| formula | space group | system | method | remark | result | measured |
|---|---|---|---|---|---|---|
| PrNi5 | #191 | - | revPBE | - | longitudinal acoustic velocity (v_L) 5.05 km/s; shear wave velocity 2.70 km/s; T_Debye 366 K | Debye temperature 230 K (hexagonal) |
| SrIn2As2 | #194 | - | SCAN | - | heat of formation -0.75 eV/atom | - |
| Na2MnGe2Se6 | I4/mcm | - | RPBE | - | unit-cell edge length a 8.232 Å; c lattice constant 19.538 Å | a = 7.772, c = 19.077 Å (153 K, diffraction) |
| CaFe4Sb12 | Im-3 | - | rVV10 | - | total magnetic moment per atom 0.12 μ_B/atom | - |
| δ-cesium lead triiodide | #62 | - | MS2 | - | calculated minimum direct energy gap 2.76 eV | - |
| rock-salt RbI | Fm-3m | - | r²SCAN+D3 | - | bulk modulus B_0 12 GPa | bulk modulus 10.49 GPa (298 K, isothermal) |
| antifluorite magnesium stannide | - | - | rev-vdW-DF2 | - | volume 25.9 Å3/atom | volume 25.73 Å³/atom (diffraction) |
| 3C-silicon carbide | #216 | - | r²SCAN+D3 | of the electrons alone, at long wavelengths | n 2.55; birefringence Δn 0.000 | refractive index 2.7 (3C, at 500 nm); SiC (α (4H or 6H)): size of the birefringence 0.043 (single crystal, at 589 nm) |
| L12 ScAl3 | Pm-3m | - | DFT (PBE) | - | C33 180 GPa; C44 70.2 GPa; C66 70.2 GPa | - |
| post-perovskite calcium iridate | - | - | HSEsol | - | calculated minimum direct energy gap 1.41 eV | - |
| hexagonal tantalum diboride | - | structure from r2SCAN relaxation | RPA | - | bulk modulus B_0 310 GPa | bulk modulus 336.3 GPa (AlB2-type hexagonal, powder, equation of state from high-pressure X-ray diffraction) |
| CuCd(SeO3)2 | #14 | - | HSEsol | - | unit-cell edge length a 7.427 Å; unit-cell edge length b 10.432 Å; c lattice constant 7.209 Å; β angle 94.13 ° | - |
| hexagonal erbium disilicide | - | - | MS2 | - | heat of formation -0.37 eV/atom | - |
| Ba3Cr2O8 (barium chromate(V)) | #166 | - | B3LYP | - | calculated band gap 2.38 eV | - |
| CsCl-type TmCd | Pm-3m | - | DFT (r2SCAN) | - | volume 24.7 Å3/atom | volume 24.21 Å³/atom (diffraction) |
| δ-MoN | P63mc | - | PBE+D3 | - | unit-cell edge length a 5.693 Å; c lattice constant 5.637 Å | a = 5.742, c = 5.619 Å (hexagonal delta, powder XRD) |